Ti2FeCoAl8 in I4/mmm
functional: DFT (PBEsol)
lowest optical phonon at the zone centre (negative if imaginary): 129.4 cm⁻¹

In3Al2P5 in I-4m2, No. 119
functional: r2SCAN+D3(BJ)-ATM
calculated smallest direct gap: 1.660 eV
observed: In3Al2P5 (alloy, P63mc): band gap = 2.23 eV (nanostructure, 300 K, photoluminescence)